{"formula": "Sb2Se3", "case": "nanosheet", "xc": "HSE06@PBE", "E_vac − E_VBM [eV]": 5.37}
{"formula": "rock salt CeO", "xc": "MACE-MPA-0 (machine-learned potential)", "polycrystalline longitudinal sound velocity [km/s]": 5.739, "S-wave velocity of the polycrystalline material [km/s]": 2.880, "elastic Debye temperature θ_D [K]": 385.8}
{"formula": "phenacite-type Ge3N4", "case": "-1.5% isotropic strain within the (0001) plane", "xc": "PBE", "hole effective mass m_h* harmonically averaged over directions [m_e]": 1.622, "total energy per atom referenced to zero strain [meV/atom]": 7.739, "direction-averaged in-plane stress σ_ip (positive for tension) [GPa]": -6.042}
{"formula": "Ge2SiC", "sg": "P3m1", "case": "at 1 GPa", "xc": "revPBE", "mean density of states in a window of roughly ±0.2 eV centred on E_F [states/eV per atom]": 0.417, "average band velocity magnitude at E_F [10⁵ m/s]": 6.337}
{"formula": "α-Zn3V2O8", "case": "+2.4% isotropic strain within the (100) plane", "xc": "SevenNet-0+D3(BJ) (machine-learned potential)", "volume [Å³ per atom]": 11.7}
{"formula": "Mo3Cr3Si2", "sg": "R32, rhombohedral", "case": "-1.5% [0001] uniaxial strain", "xc": "revPBE", "mean density of states in a window of roughly ±0.2 eV centred on E_F [states/eV per atom]": 0.635}
{"formula": "rock-salt CdTe", "sg": "Fm-3m", "xc": "PBE+D3", "mean density of states in a window of roughly ±0.2 eV centred on E_F [states/eV per atom]": 0.454, "average band velocity magnitude at E_F [10⁵ m/s]": 5.397}
{"formula": "NaNbO3", "sg": "R3m", "xc": "PBEsol", "D_calc [g cm⁻³]": 4.408, "average nearest-neighbor distance ⟨d_NN⟩ [Å]": 2.024, "lattice parameter a [Å]": 5.576, "lattice parameter c [Å]": 6.878, "mean distance d_avg of the 12 nearest atoms from the Na site [Å]": 2.804, "experiment": "NaNbO3 (perovskite type): density 4.556 g/cm³ (X-ray cell volume)"}
{"formula": "NiSi", "sg": "Pmmn, orthorhombic", "case": "-1.2% isotropic strain within the (100) plane", "xc": "PBEsol", "lattice parameter a [Å]": 3.024, "b [Å]": 3.218, "lattice parameter c [Å]": 4.626, "D_calc [g cm⁻³]": 6.402, "average nearest-neighbor distance ⟨d_NN⟩ [Å]": 2.309, "distance from silicon to the closest atom in its first coordination shell [Å]": 2.309, "experiment": "NiSi (Pmmn): a = 3.021 Å (synchrotron powder XRD, on the paper's own axes); unstrained NiSi (orthorhombic, Pnma): density 5.92 g/cm³ (theoretical density)"}
{"formula": "Si3C", "sg": "R3m, rhombohedral", "xc": "rSCAN", "mean density of states in a window of roughly ±0.2 eV centred on E_F [states/eV per atom]": 0.164, "average band velocity magnitude at E_F [10⁵ m/s]": 6.476}
{"formula": "Ba2NiCrO6", "sg": "P4/mmm, tetragonal", "xc": "PBEsol", "E_f [eV atom⁻¹]": -2.01}
{"formula": "Ti", "sg": "P6/mmm", "case": "+1.6% biaxial strain in the (11-20) plane, other dimensions held", "xc": "EAM (force field)", "lowest optical-branch frequency at the BZ center (negative for an imaginary mode) [cm⁻¹]": -77.99}
{"formula": "InGa2Bi3", "sg": "P3m1, trigonal", "case": "+0.8% isotropic strain within the (0001) plane", "xc": "PBEsol+D3", "mean density of states in a window of roughly ±0.2 eV centred on E_F [states/eV per atom]": 0.112}
{"formula": "TaW3N4", "sg": "Amm2", "case": "+2% biaxial strain in the (001) plane, other dimensions held", "xc": "PET-OMAD-S (machine-learned potential)", "total energy per atom referenced to zero strain [meV/atom]": 20.34, "direction-averaged in-plane stress σ_ip (positive for tension) [GPa]": 15.33}
{"formula": "Ag3BO3", "sg": "R-3c, rhombohedral", "case": "+1.5% isotropic strain within the (0001) plane", "xc": "PBE", "lattice parameter a [Å]": 9.973, "lattice parameter c [Å]": 13.93, "D_calc [g cm⁻³]": 6.351, "average nearest-neighbor distance ⟨d_NN⟩ [Å]": 1.717, "distance from silver to the closest atom in its first coordination shell [Å]": 2.154, "first-shell Ag bond distance (max.) [Å]": 2.154, "experiment": "unstrained Ag3BO3 (R-3c): a = 9.878, c = 13.512 Å (diffraction)"}
{"formula": "TiPdZn2", "sg": "Fm-3m", "case": "+2.4% uniaxial strain along [110]", "xc": "PBE", "mean density of states in a window of roughly ±0.2 eV centred on E_F [states/eV per atom]": 0.534, "average band velocity magnitude at E_F [10⁵ m/s]": 3.058, "total energy per atom referenced to zero strain [meV/atom]": 2.584, "uniaxial tensile stress (negative in compression) [GPa]": 2.467}
{"formula": "Hf8C5", "sg": "R-3m", "xc": "r2SCAN", "volume [Å³ per atom]": 15.2}
{"formula": "NaCl-type NaI", "case": "+2.4% isotropic strain within the (110) plane", "xc": "HSE06@PBE", "calculated energy band gap [eV]": 4.46, "experiment": "unstrained NaI (Fm-3m): band gap 5.9 eV"}
{"formula": "GdP", "sg": "Fm-3m", "xc": "r²SCAN+D3(BJ)", "mean density of states in a window of roughly ±0.2 eV centred on E_F [states/eV per atom]": 0.063, "spin polarisation in the vicinity of the Fermi level [%]": 68.96, "largest on-site spin moment [μ_B]": 6.787}
{"formula": "Ti10CuSn6", "sg": "P-31m, trigonal", "xc": "PBEsol", "mean density of states in a window of roughly ±0.4 eV centred on E_F [states/eV per atom]": 0.973}
{"formula": "HfSiO4", "sg": "F-43m", "xc": "MS2", "calculated minimum direct energy gap [eV]": 5.128}
{"formula": "HfZrTi2O8", "sg": "Pmmm", "case": "-2% biaxial strain in the (001) plane", "xc": "PET-OMat-S (machine-learned potential)", "total energy per atom referenced to zero strain [meV/atom]": 16.79, "direction-averaged in-plane stress σ_ip (positive for tension) [GPa]": -11.86}
{"formula": "ordered MgS0.5Te0.5", "sg": "P3m1, trigonal", "case": "+2% isotropic strain within the (0001) plane", "xc": "PBEsol", "calculated minimum direct energy gap [eV]": 1.690}
{"formula": "Ti2TaNbRu4", "sg": "P4/mmm, tetragonal", "case": "+2.4% isotropic strain within the (001) plane", "xc": "PBEsol", "mean density of states in a window of roughly ±0.2 eV centred on E_F [states/eV per atom]": 0.845, "direction-averaged in-plane stress σ_ip (positive for tension) [GPa]": 5.410}
{"formula": "Sn2Pb2SeTe3", "sg": "Pm, monoclinic", "xc": "HSE06@PBE", "calculated energy band gap [eV]": 0.67}
{"formula": "B2 CoAl", "sg": "Pm-3m", "case": "at 10 GPa", "xc": "r2SCAN", "mean density of states in a window of roughly ±0.2 eV centred on E_F [states/eV per atom]": 0.314, "melting point [K]": 2765, "experiment": "CoAl (Pm-3m) at ambient pressure: melting point 1903 K (congruent)"}
{"formula": "Mn2AsPS6", "case": "nanosheet, +3% equibiaxial in-plane strain", "xc": "HSE06", "largest on-site spin moment [μ_B]": 4.280}
{"formula": "AlGaB2N4", "sg": "Amm2", "case": "+1% uniaxial strain along [001]", "xc": "LDA", "conduction-band effective mass [m_e]": 0.48}
{"formula": "TaWMo", "sg": "Fmm2", "case": "-3% uniaxial strain along [100]", "xc": "EAM (force field)", "total energy per atom referenced to zero strain [meV/atom]": 12.83, "uniaxial tensile stress (negative in compression) [GPa]": -8.293}
{"formula": "BiMnAl2O6", "sg": "R3, rhombohedral", "xc": "PBE+U", "largest on-site spin moment [μ_B]": 4.200}
{"formula": "Zn4S3Se", "sg": "Pm", "xc": "rVV10", "remark": "doubtful: it includes the strain energy of another functional's geometry", "E_f [eV atom⁻¹]": -0.85}
{"formula": "ordered ZnSe0.5Te0.5", "sg": "P3m1, trigonal", "case": "+2% isotropic strain within the (0001) plane", "xc": "PBEsol+D3", "volume [Å³ per atom]": 25.9}